Simulation summary

When TaTeSe [C2/m, #12] is calculated with r²SCAN+D4, the enthalpy of formation is -0.66 eV/atom.

When Mg$_4$Ni$_2$GeO$_8$ [I4/mmm, #139] is calculated with r²SCAN+U, the enthalpy of formation is -2.38 eV/atom.

When RbK3Cl4 [I4/m] is calculated with r²SCAN+rVV10, the enthalpy of formation is -2.25 eV/atom.

We ran r2SCAN meta-GGA on V$_2$CH [P$\bar{3}$m1, #164] and found that its enthalpy of formation is -0.51 eV/atom.

We ran r2SCAN meta-GGA on HfOsSi [P2$_1$/m, #11] and found that its enthalpy of formation is -0.83 eV/atom.

When BaNiVS$_3$ [Cmcm, #63] is calculated with r2SCAN meta-GGA, the enthalpy of formation is -1.41 eV/atom.

In the lab, FeMoO4 (phase not stated) shows a formation enthalpy of -1075 kJ/mol (298 K). When FeMoO₄ [No. 2] is calculated with r²SCAN+U, the enthalpy of formation is -1.86 eV/atom.

When Rh$_2$VSi [I4/mmm, #139] is calculated with r2SCAN meta-GGA, the enthalpy of formation is -0.68 eV/atom.

We ran r2SCAN meta-GGA on Au$_2$MnAl [P4/mmm, #123] and found that its enthalpy of formation is -0.37 eV/atom.

As measured, UNi2 (P63/mmc) has a formation enthalpy of -113.7 kJ/mol (295 K, solution calorimetry in liquid aluminium). When MgZn2-type UNi$_2$ is calculated with DFT (PBE), the enthalpy of formation is -0.25 eV/atom.

We ran r2SCAN meta-GGA on MgZnPo$_2$ [I$\bar{4}$2d, #122] and found that its enthalpy of formation is -0.54 eV/atom.

When (H$_3$O)Na$_3$(SO$_4$)$_2$·H$_2$O [P1, #1] is calculated with r2SCAN meta-GGA, the enthalpy of formation is -1.54 eV/atom.

We ran r²SCAN+U on Cu4Fe5O9 [Pm] and found that its enthalpy of formation is -1.27 eV/atom.

We ran r²SCAN+U on CsCrF$_6$ [R$\bar{3}$m, #166] and found that its enthalpy of formation is -2.63 eV/atom.

When Ba2BiF [Cmcm] is calculated with r²SCAN+rVV10, the enthalpy of formation is -2.34 eV/atom.

We ran r²SCAN+rVV10 on Ti2N2IF [C2/c] and found that its enthalpy of formation is -1.97 eV/atom.

We ran r²SCAN+rVV10 on SrCa3S4 [Pm-3m] and found that its enthalpy of formation is -2.46 eV/atom.

When PaNF2 [Cmcm] is calculated with r²SCAN+rVV10, the enthalpy of formation is -3.01 eV/atom.

We ran r2SCAN meta-GGA on LiTiTe2 [P-3m1] and found that its enthalpy of formation is -0.98 eV/atom.

We ran r2SCAN meta-GGA on ScAsO4 [P4/nbm] and found that its enthalpy of formation is -2.41 eV/atom.

When EuSiF6 [R-3] is calculated with r²SCAN+rVV10, the enthalpy of formation is -3.75 eV/atom.

When CsMnFe$_3$F$_{12}$ [R3m, #160] is calculated with r2SCAN meta-GGA, the enthalpy of formation is -2.76 eV/atom.

We ran r2SCAN meta-GGA on BaZnPb [P6$_3$/mmc, #194] and found that its enthalpy of formation is -0.56 eV/atom.

When NaBa2GdTe4 [I4/mmm] is calculated with r²SCAN+rVV10, the enthalpy of formation is -1.74 eV/atom.